DFT (LDA) run on alpha-Sn in Fd-3m finished: atomic volume = 33.6 Å^3/atom [experiment: volume = 34.19 Å³/atom (diffraction)]
DFT-r2SCAN run on FeSb2 in Pa-3, No. 205 finished: electronic DOS in a window of about ±0.4 eV centered on the Fermi energy = 0.720 states/eV per atom, electron spin polarization in an energy window around E_F = -55.07 %, largest atomic spin magnetic moment = 2.042 μ_B
optB88-vdW run on rock-salt HfN, -2.4% biaxial strain in the (001) plane finished: electronic DOS in a window of about ±0.2 eV centered on the Fermi energy = 0.287 states/eV per atom, mean carrier speed at the Fermi energy = 11.26 10⁵ m/s, E_strain = 30.49 meV/atom, average in-plane stress (σ_xx + σ_yy)/2 (tensile > 0) = -18.90 GPa
PET-OMAD-S+D3(BJ) (machine-learned potential) run on BiSbSeTe2 in R3m, No. 160 (remark: without LO-TO splitting) finished: highest phonon wavenumber at q = 0 (without LO–TO splitting) = 171 1/cm
DFT-r2SCAN run on OsFe3B4 in Pm, No. 6, +2% biaxial strain in the (001) plane finished: electronic DOS in a window of about ±0.2 eV centered on the Fermi energy = 0.532 states/eV per atom, electron spin polarization in an energy window around E_F = -51.97 %, largest atomic spin magnetic moment = 2.341 μ_B
HSE06@PBE run on rock-salt RbF in Fm-3m, -3% biaxial strain in the (110) plane, other dimensions held finished: calculated energy band gap = 7.75 eV [experiment: unstrained RbF (Fm-3m): band gap = 10.3 eV]
PET-OMat-S (machine-learned potential) run on WMoMnB2 in Cmmm, No. 65, -1.5% biaxial strain in the (001) plane finished: atomic volume = 10.4 Å^3/atom
DFT-PBEsol run on Co3Ni2Si10 in Immm, No. 71 finished: atomic volume = 12.6 Å^3/atom
SevenNet-l3i5 (machine-learned potential) run on Cu3CSe in Pmmm, No. 47, +1.5% uniaxial strain along [100], other dimensions held finished: E_strain = 1.332 meV/atom, uniaxial stress σ (positive in tension) = 1.972 GPa
DFT-PBEsol run on 6H-SiC in P6_3mc, No. 186, +2% biaxial strain in the (0001) plane, other dimensions held finished: ⟨d_NN⟩ = 1.900 angstrom, shortest bond length from Si to its first coordination sphere = 1.898 angstrom, maximum first-shell Si–neighbour separation r_max = 1.918 angstrom
DFT-PBEsol run on Pb3C2Ge in P3m1, No. 156, at 2 GPa finished: atomic volume = 21.7 Å^3/atom
DFT-PBE run on Cu2InGaO4 in P2/m, No. 10 finished: atomic volume = 13.0 Å^3/atom
DFT-PBE run on δ′-NbN in P63/mmc finished: lowest zone-center optical phonon frequency (negative if imaginary) = 168.6 1/cm
DFT (LDA) run on Be2Hf2AlSb in P-6m2, No. 187, +0.8% biaxial strain in the (0001) plane finished: electronic DOS in a window of about ±0.2 eV centered on the Fermi energy = 0.180 states/eV per atom, E_strain = 1.449 meV/atom, average in-plane stress (σ_xx + σ_yy)/2 (tensile > 0) = 1.881 GPa
DFT-PBE run on Cs6OBr4 in R-3c, No. 167, -0.8% biaxial strain in the (0001) plane finished: atomic volume = 44.8 Å^3/atom
DFT-PBEsol run on GaSn3 in Fm-3m, No. 225, at 3 GPa finished: atomic volume = 23.5 Å^3/atom
PET-MAD-S 1.6 (machine-learned potential) run on Pb5C3Ge2 in P3m1, No. 156 finished: C11 = 65.47 GPa, C12 = 33.01 GPa, C13 = 16.91 GPa, C33 = 30.41 GPa, C44 = -1.25 GPa
DFT-r2SCAN run on TlCaBr3 in Pm-3m, on the lattice of CsCaBr3 finished: calculated energy band gap = 3.72 eV
MS2 run on Fe2PtNi5 in Pmmm, No. 47, -3% biaxial strain in the (001) plane finished: electronic DOS in a window of about ±0.2 eV centered on the Fermi energy = 0.648 states/eV per atom, electron spin polarization in an energy window around E_F = -51.08 %, largest atomic spin magnetic moment = 3.125 μ_B
GLLB-SC run on InAlPSb in Pmm2, No. 25, +0.75% biaxial strain in the (010) plane finished: calculated direct band gap = 0.851 eV
DFT-PBEsol run on beta-Y2Si2O7 in C2/m, -3% biaxial strain in the (100) plane, other dimensions held finished: E_strain = 22.47 meV/atom, average in-plane stress (σ_xx + σ_yy)/2 (tensile > 0) = -9.457 GPa
DFT (LDA) run on MoNi in P4/mmm, No. 123, -0.8% biaxial strain in the (001) plane finished: atomic volume = 12.4 Å^3/atom
DFT-r2SCAN run on GeSi7C8 in R3m finished: effective mass of electrons = 0.51 m_0
DFT-PBEsol run on B1 HfC (remark: without LO-TO splitting) finished: highest phonon wavenumber at q = 0 (without LO–TO splitting) = 451 1/cm
DFT (LDA) run on CaCdGe in P-62m, No. 189 finished: electronic DOS in a window of about ±0.2 eV centered on the Fermi energy = 0.100 states/eV per atom
DFT-PBE run on KLiSe in P4/nmm, No. 129, +0.8% uniaxial strain along [100] finished: atomic volume = 25.1 Å^3/atom [experiment: unstrained KLiSe (P4/nmm): volume = 24.62 Å³/atom (diffraction)]
DFT-PBEsol run on Ba2TiRuO6 in P4/mmm, No. 123 finished: electronic DOS in a window of about ±0.2 eV centered on the Fermi energy = 0.369 states/eV per atom, electron spin polarization in an energy window around E_F = 17.75 %, largest atomic spin magnetic moment = 0.378 μ_B
SCAN run on MoS2, sheet finished: ionization potential = 6.17 eV
revTPSS run on Ta2W2Se7Te in P1, No. 1, +2.4% uniaxial strain along [001] (remark: doubtful) finished: electronic DOS in a window of about ±0.4 eV centered on the Fermi energy = 0.476 states/eV per atom
DFT-PBE run on LiAlH4 in P-43m, No. 215, +0.75% biaxial strain in the (110) plane finished: E_strain = 0.163 meV/atom, average in-plane stress (σ_xx + σ_yy)/2 (tensile > 0) = 0.286 GPa
SevenNet-l3i5+D3(BJ) (machine-learned potential) run on InGaS2 in P63mc finished: atomic volume = 24.0 Å^3/atom
r2SCAN+D4 run on Al2TeSe in P-6m2, +3% shear strain between [11-20] and [0001] finished: calculated direct band gap = 1.732 eV